{"compound": "PbHfH6", "space_group": "R-3m, no. 166", "method": "PBE", "volume [Å³ per atom]": 9.2}
{"compound": "PbTaO3", "space_group": "Pm-3m, no. 221", "system": "20 GPa", "method": "r²SCAN", "volume [Å³ per atom]": 12.3}
{"compound": "Mg5ZnO6", "space_group": "C2/m", "method": "PBEsol+U", "volume [Å³ per atom]": 9.3}
{"compound": "Ti4B3C", "space_group": "Pm, no. 6", "method": "PET-OMAD-S (machine-learned potential)", "volume [Å³ per atom]": 10.0}
{"compound": "Nb", "space_group": "Im-3m, no. 229", "method": "r²SCAN", "volume [Å³ per atom]": 18.0, "experimental value": "volume = 18.07 Å³/atom (diffraction)"}
{"compound": "InGa4Al3Sb8", "space_group": "R3m, no. 160", "system": "1 GPa", "method": "PBE+D4", "volume [Å³ per atom]": 29.2}
{"compound": "Mn2Ir3Pt3B2", "space_group": "P4mm, no. 99", "method": "MACE-MPA-0 (machine-learned potential)", "volume [Å³ per atom]": 14.0}
{"compound": "orthorhombic GeSe", "system": "-1% (100) biaxial strain", "method": "LDA", "volume [Å³ per atom]": 21.4, "experimental value": "unstrained GeSe (Pnma): volume = 22.91 Å³/atom (diffraction)"}
{"compound": "Li2AgBi", "space_group": "Fm-3m, no. 225", "method": "PBE", "volume [Å³ per atom]": 19.1, "experimental value": "Li2AgBi (F-43m): volume = 19.10 Å³/atom (diffraction)"}
{"compound": "CsCl-type RbI", "method": "LDA", "volume [Å³ per atom]": 38.4, "experimental value": "RbI (Fm-3m): volume = 49.21 Å³/atom (diffraction)"}
{"compound": "InAlSn2O6", "space_group": "R3", "system": "+1% biaxial strain in the (0001) plane", "method": "PBEsol", "volume [Å³ per atom]": 12.4}
{"compound": "Nb5CN4", "space_group": "R-3m, no. 166", "system": "20 GPa", "method": "PBEsol", "volume [Å³ per atom]": 10.1}
{"compound": "ScY6Li", "space_group": "P-6m2", "method": "PBE", "volume [Å³ per atom]": 30.2}
{"compound": "LuSc4N5", "space_group": "I4/m, no. 87", "method": "PBEsol", "volume [Å³ per atom]": 11.5}
{"compound": "Hf3Ni2Si3", "space_group": "Cmcm, no. 63", "method": "r²SCAN", "volume [Å³ per atom]": 15.1, "experimental value": "volume = 15.35 Å³/atom (diffraction)"}
{"compound": "MnNi2Cu", "space_group": "Cmmm", "method": "LDA", "volume [Å³ per atom]": 10.5}
{"compound": "BiSbSe3", "space_group": "Pnma, no. 62", "system": "-3% [010] uniaxial strain", "method": "LDA", "volume [Å³ per atom]": 26.3}
{"compound": "In2AlSb3", "space_group": "P3m1, no. 156", "system": "-2% [11-20] uniaxial strain", "method": "LDA", "volume [Å³ per atom]": 31.2}
{"compound": "Ga2TeSe", "space_group": "R3m, no. 160", "system": "3 GPa", "method": "PBEsol+D3", "volume [Å³ per atom]": 24.5}
{"compound": "MnTi2SnO6", "space_group": "R3, no. 146", "method": "SevenNet-0 (machine-learned potential)", "volume [Å³ per atom]": 12.2}
{"compound": "PbSb", "space_group": "P4/mmm", "method": "PET-OMat-S (machine-learned potential)", "volume [Å³ per atom]": 32.1}
{"compound": "Heusler LiPd2Ga", "space_group": "Fm-3m, no. 225", "method": "PET-MAD-S 1.6 (machine-learned potential)", "volume [Å³ per atom]": 13.6}
{"compound": "InGaAl2Sb4", "space_group": "P-4m2, no. 115", "method": "PBE", "volume [Å³ per atom]": 31.6}
{"compound": "NbTaSi4", "space_group": "F222, no. 22", "method": "LDA", "volume [Å³ per atom]": 14.2}